Simulation summary

When a neutral nickel monovacancy (VNi) (14-fold site) in Ir-Co-Ni-Al compound IrCoNi2Al4 [I4mm, #107] (supercell of 32 atoms) is calculated with hybrid DFT (HSE06), the N(E) within ~0.4 eV of EF is 0.186 states/eV per atom, the near-EF spin polarization is 21.09 %, the total spin moment per cell is 7.918 μB and the max. atomic spin moment ms is 1.516 μB.

When Si substituting for C (site 2 of 6) in Ta3TiV2C6 [P3m1] (1 in 24) is calculated with HISS (remark: doubtful: the cells may differ in a second way, such as a distortion that only some of them made, so their differences needn't come from the stated change), the N(E) within ~0.4 eV of EF is 0.257 states/eV per atom.

We ran DFT (r2SCAN) on Sr2In [P31m] and found that its N(E) within ~0.4 eV of EF is 0.853 states/eV per atom.

When a silver dopant on an iridium site (AgIr) in Mg-Ir-Al compound Mg2IrAl3 [R-3m, #166] (1/8 substitution) is calculated with HISS, the N(E) within ~0.4 eV of EF is 0.284 states/eV per atom.

We ran HISS on a neutral gold monovacancy (VAu) in La2Ni3AuAs4 (lanthanum nickel gold arsenide) [P-4m2, #115] (supercell of 40 atoms) and found that its N(E) within ~0.4 eV of EF is 0.290 states/eV per atom.

We ran DFT (PBEsol) on a neutral Mn-on-Ni antisite (next to 4 Fe, 4 Mn, 2 Ni and 2 Pd) in Mn2Fe4PdNi5 [P2/m] (24-atom cell) (remark: doubtful) and found that its N(E) within ~0.4 eV of EF is 1.042 states/eV per atom, its near-EF spin polarization is 3.42 %, its total spin moment per cell is 32.05 μB and its max. atomic spin moment ms is 2.712 μB.

When a gold dopant on a copper site (AuCu) in copper bismuthate (Bi2CuO4) [I4/mmm, #139] (1/5 substitution) is calculated with DFT (r2SCAN), the N(E) within ~0.4 eV of EF is 0.147 states/eV per atom.

We ran DFT (PBEsol) on WV2O6 (tungsten vanadium oxide) [P42/mnm, #136] and found that its N(E) within ~0.4 eV of EF is 0.568 states/eV per atom, its near-EF spin polarization is 44.09 % and its max. atomic spin moment ms is 1.254 μB. Measurements on it find an ordered moment of 0.9 μB (for V, neutron powder diffraction).

We ran DFT (PBEsol) on a neutral strontium monovacancy (VSr) in Sr2Ir5Ge4 (strontium iridium germanide) [Fmmm, #69] (supercell of 33 atoms) and found that its N(E) within ~0.4 eV of EF is 0.363 states/eV per atom.

When a manganese dopant on a molybdenum site (MnMo) (next to 6 Ge and 4 Si) in WMo2Ge3Si3 [Cm, #8] (1/6 substitution) is calculated with DFT-LDA, the N(E) within ~0.4 eV of EF is 0.232 states/eV per atom, the near-EF spin polarization is 6.41 %, the total spin moment per cell is 0.461 μB and the max. atomic spin moment ms is 0.448 μB.

We ran OFR2 on a neutral tantalum monovacancy (VTa) (site 3 of 3) in Ta3MoS7Se [R3m, #160] (supercell of 36 atoms) and found that its N(E) within ~0.4 eV of EF is 0.530 states/eV per atom.

When a fluorine dopant on a chlorine site (FCl) (site 4 of 4) in W2NCl8 [P-1, #2] (1/24 substitution) is calculated with hybrid DFT (HSE06), the N(E) within ~0.4 eV of EF is 0.248 states/eV per atom.

We ran hybrid DFT (HSE06) on a zinc dopant on an indium site (ZnIn) (next to 4 Ag and 8 Ti) in Ti-Ag-In compound Ti4AgIn3 [Fmmm, #69] (1/12 substitution) and found that its N(E) within ~0.4 eV of EF is 0.714 states/eV per atom.

We ran OFR2 on a neutral aluminum monovacancy (VAl) in Ni-Al compound NiAl6 [R-3, #148] (supercell of 63 atoms) and found that its N(E) within ~0.4 eV of EF is 0.383 states/eV per atom.

We ran MS-B86bl on the W-Mo compound WMo7 [R-3m, #166] and found that its N(E) within ~0.4 eV of EF is 0.632 states/eV per atom.

When a barium dopant on a strontium site (BaSr) in Sr2TiRuO6 (strontium titanium ruthenium oxide) [Fm-3m, #225] (1/8 substitution) is calculated with hybrid DFT (HSE06) (remark: doubtful), the N(E) within ~0.4 eV of EF is 0.040 states/eV per atom.

When a neutral Al vacancy in Mg2ScAu4Al [R-3m] (32-atom cell) is calculated with r2SCAN+SOC, the N(E) within ~0.4 eV of EF is 0.387 states/eV per atom.

When a tantalum dopant on a Cm site (TaCm) in CmO2 [Fm-3m, #225] (1/8 substitution) is calculated with SCAN+rVV10 (remark: doubtful), the N(E) within ~0.4 eV of EF is 0.482 states/eV per atom and the near-EF spin polarization is 100 %.

We ran DFT (r2SCAN) on a neutral interstitial boron atom (B_i) in Sc-Pt-Al compound ScPt6Al [P4/mmm, #123] (supercell of 32 atoms) and found that its N(E) within ~0.4 eV of EF is 0.460 states/eV per atom.

When a neutral silicon monovacancy (VSi) (site 4 of 8) in Si4C3Ge [Pm, #6] (supercell of 32 atoms) is calculated with DFT (PBEsol), the N(E) within ~0.4 eV of EF is 0.141 states/eV per atom.

When a magnesium dopant on a cobalt site (MgCo) in Ba2CoZnN (barium cobalt zinc nitride) [P4/mmm, #123] (1/6 substitution) is calculated with hybrid DFT (HSE06), the N(E) within ~0.4 eV of EF is 0.513 states/eV per atom.

When the Co-Ga-In compound Co3GaIn3 [R-3m, #166] is calculated with DFT (r2SCAN), the N(E) within ~0.4 eV of EF is 0.540 states/eV per atom, the near-EF spin polarization is -5.32 % and the max. atomic spin moment ms is 0.614 μB.

We ran rev-vdW-DF2 on Au14CuGe (gold copper germanide) [Amm2, #38] and found that its N(E) within ~0.4 eV of EF is 0.325 states/eV per atom.

When the Mn-Pd-Ni compound Mn4PdNi5 [Pmmm, #47] is calculated with BEEF-vdW, the N(E) within ~0.4 eV of EF is 0.839 states/eV per atom, the near-EF spin polarization is -25.99 % and the max. atomic spin moment ms is 3.591 μB.

When a tin dopant on a silicon site (SnSi) in ScHf2Si2 (scandium hafnium silicide) [P4/mbm, #127] (1/12 substitution) is calculated with DFT (PBEsol), the N(E) within ~0.4 eV of EF is 0.795 states/eV per atom.

We ran DFT (PBEsol) on a neutral calcium-on-palladium antisite defect (CaPd) (site 2 of 3) in Ca2Pd4InSb3 (calcium palladium indium antimonide) [P-4m2, #115] (supercell of 30 atoms) and found that its N(E) within ~0.4 eV of EF is 0.439 states/eV per atom.

When Ti2CPb [C2/m, #12] is calculated with DFT-LDA, the N(E) within ~0.4 eV of EF is 0.596 states/eV per atom.

We ran EV93 on Nb2MoVS8 (niobium molybdenum vanadium sulfide) [P-6m2, #187] and found that its N(E) within ~0.4 eV of EF is 0.328 states/eV per atom, its near-EF spin polarization is -31.27 % and its max. atomic spin moment ms is 0.971 μB.

We ran DFT (PBEsol) on Y2Ir3Ga [P63/mmc] and found that its N(E) within ~0.4 eV of EF is 0.628 states/eV per atom.

We ran DFT-LDA on a zinc dopant on a nickel site (Zn_Ni) (site 2 of 5) in V-Ni-Ga compound VNi12Ga3 [P4/mmm, #123] (8.33% Zn-doped) and found that its N(E) within ~0.4 eV of EF is 0.624 states/eV per atom, its total spin moment per cell is 0.000 μB and its max. atomic spin moment ms is 0.000 μB.

We ran hybrid DFT (HSE06) on an oxygen dopant on a nitrogen site (ON) in Zr6In2N (zirconium indium nitride) [Fm-3m, #225] (1/4 substitution) and found that its N(E) within ~0.4 eV of EF is 0.739 states/eV per atom.

We ran optB86b-vdW on an antimony dopant on a tin site (SbSn) (site 5 of 7) in Sn7Ge6Si3 [P3m1, #156] (1/21 substitution) and found that its N(E) within ~0.4 eV of EF is 0.209 states/eV per atom.